Computed values

Task: estimate the HSE06 result for trigonal In2AgNi in P-3m1.
Answer: volume per atom 20 Å³/atom

Q: What does PBEsol give for rhombohedral In7As2Sb5 in R3m?
A: The c44 is 19.06 GPa, the Voigt-Reuss-Hill Poisson ratio ν_VRH is 0.299, the Vickers hardness (empirical model) is 3.181 GPa, the vL (polycrystal) is 3.606 km s⁻¹, the shear sound speed (polycrystalline) is 1.930 km s⁻¹ and the elastic Debye temperature θD is 200.6 K.

Q: What does BEEF-vdW give for tetragonal Al2Rh3Mo in P4/mmm?
A: The formation energy from the elements is -0.8 eV per atom.

Q: What does LDA give for orthorhombic CrTi2 in Cmcm?
A: The mean density of states in a window of roughly ±0.2 eV centred on EF is 1.427 states/eV per atom.

Q: What does HSE06 give for trigonal CuAuCo in P3m1?
A: The theoretical bandgap is 0.0 eV.

Task: estimate the MS1 result for tetragonal BiSnCu2Au2 in I4mm.
Answer: theoretical bandgap 0.0 eV

Q: What does vdW-DF3-opt1 give for tetragonal Ga5HfZr2 in I4mm?
A: The mean density of states in a window of roughly ±0.2 eV centred on EF is 0.445 states/eV per atom.

Q: What does r2SCAN give for tetragonal Mg4RbP2As in P4/mmm (uniaxial [100] strain of +1.2%)?
A: The ΔE vs. the undeformed cell is 0.991 meV/atom and the uniaxial stress (tension positive) is 1.052 GPa.

Task: estimate the OFR2 result for PtCu in P4/mmm (on the lattice of PtPd).
Answer: mean density of states in a window of roughly ±0.2 eV centred on EF 1.051 states/eV per atom and average vF 3.600 10⁵ m/s

Q: What does PET-OMAD-S (machine-learned potential) give for cubic GaAuTi in F-43m (using the HfAuGa cell parameters) (remark: without LO-TO splitting)?
A: The highest Γ-point phonon frequency is 193 cm^-1.

Q: What does SevenNet-l3i5 (machine-learned potential) give for rhombohedral Zn3CdO4 in R3m (ε_biax = -1.6% in the (11-20) plane)?
A: The lowest zone-center optical phonon frequency (negative if imaginary) is 42.63 cm^-1.

Q: What does vdW-DF3-opt2 give for orthorhombic Al3Rh2Ir in Cmmm?
A: The mean density of states in a window of roughly ±0.2 eV centred on EF is 0.350 states/eV per atom.

Task: estimate the r2SCAN+D3(BJ) result for tetragonal KHI2 in I4/mcm (remark: without LO-TO splitting).
Answer: highest Γ-point phonon frequency 776 cm^-1

Q: What does r2SCAN+SOC give for orthorhombic AlInB2P4 in Pmm2?
A: The formation energy from the elements is -0.2 eV per atom.

Task: estimate the r2SCAN result for Zr2RuSi2 in Immm (-1% uniaxial strain along [001]) (remark: without LO-TO splitting).
Answer: highest Γ-point phonon frequency 429 cm^-1

Q: What does PET-OMat-S (machine-learned potential) give for TiCoPtGa in I-4m2 (at 4 GPa)?
A: The lowest zone-center optical phonon frequency (negative if imaginary) is 134.1 cm^-1.

Q: What does MACE-MPA-0 (machine-learned potential) give for L21 SnRu2Zr (ε_biax = +0.5% in the (001) plane) (remark: without LO-TO splitting)?
A: The highest Γ-point phonon frequency is 211 cm^-1.

Q: What does PBEsol give for orthorhombic Al2STe2 in Imm2?
A: The static refractive index n(0) averaged over directions is 2.661.

Q: What does MN15 give for Hg4Zn4S7Se in P3m1?
A: The theoretical bandgap is 2.1 eV.

Task: estimate the r2SCAN+D4 result for triclinic CuC2NH2Br in P-1 (ε_biax = -2.4% in the (010) plane).
Answer: volume per atom 13 Å³/atom
Experiment gives unstrained CuC2NH2Br (P-1) a volume of 13.89 Å³/atom (120 K, diffraction).

Q: What does PBEsol give for tetragonal SnCu2Au2Sb in I4mm (ε_biax = +2% in the (001) plane) (remark: without LO-TO splitting)?
A: The highest Γ-point phonon frequency is 188 cm^-1.

Q: What does HSE06+BSE give for orthorhombic CdZnCl4 in P2221?
A: The electron–hole binding energy of the lowest direct excitonic state is 0.795 eV, the energy of the first bright exciton is 4.174 eV and the RI at 589 nm (incl. excitons) is 1.875.

Q: What does r2SCAN+D4 give for Cu4AlGaS6 in Cm (+2.4% biaxial strain in the (001) plane)?
A: The volume per atom is 18 Å³/atom.

Task: estimate the r2SCAN result for CuAu-I ordered GaInAs2 (uniaxial [001] strain of +2%).
Answer: average lattice thermal conductivity at 300 K 20.98 W/m·K, phonon thermal conductivity κph in the plane normal to c at 300 K 21.55 W/m·K, phonon thermal conductivity along the c-axis at 300 K 19.84 W/m·K and average κL at 300 K (isotopically pure) 21.10 W/m·K
When unstrained In0.5Ga0.5As (alloy, F-43m) is measured, the thermal conductivity is 0.05 W/(cm K) (polycrystal, lattice part, minimum of the alloy series).